formula; space group; case; functional; remark; E_form [eV atom⁻¹]; experimental value
Ti2NCl; No. 187; -; DFT-PBE; -; -1.0; -
magnesium tin oxide MgSn5O6; No. 8; -; PBE+D3(BJ); -; -1.5; -
Zn2SSe; No. 8; -; DFT-r2SCAN; -; -0.9; -
Mg4S3Te; No. 38; -; MACE-MPA-0 (machine-learned potential); -; -1.2; -
PtAsBr; No. 156; -; PBE+D3(BJ); -; -0.3; -
osmium selenide OsSe2; No. 58; -; DFT-r2SCAN; doubtful: it includes the strain energy of another functional's geometry; -0.3; OsSe2 (Pa-3): formation enthalpy = -136 kJ/mol, or -0.4698 eV/atom (powder, 298 K, torsion effusion decomposition pressures)
TiWCN; No. 156; -; MACE-MPA-0 (machine-learned potential); -; -0.6; -
NiAs-type VP; -; -; DFT (LDA); doubtful: it includes the strain energy of another functional's geometry; -0.9; formation enthalpy = -255.2 kJ/mol (298 K)
Eu-Ga compound EuGa4; No. 139; -; DFT-PBE; -; -0.4; -
W2MoGeSi5; No. 8; -; DFT-r2SCAN; -; -0.3; -
Ru4Rh2CoNiAl8; No. 65; -; PET-OMat-S (machine-learned potential); -; -0.8; -
In6GaB2Al3Sb12; No. 1; -; DFT-PBE; doubtful: it includes the strain energy of another functional's geometry; 0.1; -
WSeTe; No. 186; -; SevenNet-l3i5 (machine-learned potential); doubtful: it includes the strain energy of another functional's geometry; -0.3; -
tungsten nitride WN; No. 186; -; DFT-PBEsol; -; -0.2; WN (δ, WC-type, P-6m2): formation enthalpy = -24.5 kJ/mol, or -0.127 eV/atom (298 K)
RuTe2; Pa-3; -; PET-OMat-S (machine-learned potential); -; -0.3; formation enthalpy = -121.1 kJ/mol, or -0.4184 eV/atom (powder, 298.15 K, Knudsen effusion mass spectrometry at 860-1030 K)
Ni-Au-Sn-Bi compound NiAuSn6Bi2; No. 5; -; DFT-r2SCAN; -; 0.0; -
HfTiS4; P2/m; sheet, 1 layer; DFT (LDA); doubtful: it includes the strain energy of another functional's geometry; -1.5; -
indium gallium sulfide InGaS2; No. 160; 2D sheet, 1 layer; DFT (LDA); -; -0.6; -
defect chalcopyrite CdAl2Te4; -; -; DFT-r2SCAN; doubtful: it includes the strain energy of another functional's geometry; -0.6; -
ScCdSn; P-62m; -; DFT-PBE; doubtful: it includes the strain energy of another functional's geometry; -0.3; -
Ga2Al2AsSb3; No. 8; -; r2SCAN+rVV10; doubtful: it includes the strain energy of another functional's geometry; -0.3; -
In4B2As3P3; No. 1; -; PET-OMAD-S (machine-learned potential); -; 0.0; -
Rb-Au-Sn compound Rb4Au7Sn2; No. 166; -; LAK; doubtful: it includes the strain energy of another functional's geometry; -0.5; -
Ga2S2Se; No. 9; -; r2SCAN+D4; doubtful: it includes the strain energy of another functional's geometry; -0.8; -
tungsten molybdenum telluride WMoTe4; No. 6; 2D sheet, 1 layer; SevenNet-0 (machine-learned potential); doubtful: it includes the strain energy of another functional's geometry; -0.3; -
Mn2P2S3Te3; No. 8; 2D sheet, 1 layer; DFT-PBE; doubtful: it includes the strain energy of another functional's geometry; -0.2; -
TlGaSSe; P3m1; -; PBEsol+D3; doubtful: it includes the strain energy of another functional's geometry; -0.4; -
Al4As3PO16; No. 82; -; DFT-PBE; doubtful: it includes the strain energy of another functional's geometry; -2.2; -
PtPdSi2; Pmc21; -; DFT-PBEsol; doubtful: it includes the strain energy of another functional's geometry; -0.6; -
InGaSe2; P-3m1; sheet, 1 layer; DFT (LDA); doubtful: it includes the strain energy of another functional's geometry; -0.5; -
rubidium oxide RbO3; No. 140; -; PBE+D3(BJ); doubtful: it includes the strain energy of another functional's geometry; -0.6; -
BaSrRuSnO6; No. 82; -; DFT-PBE; -; -1.9; -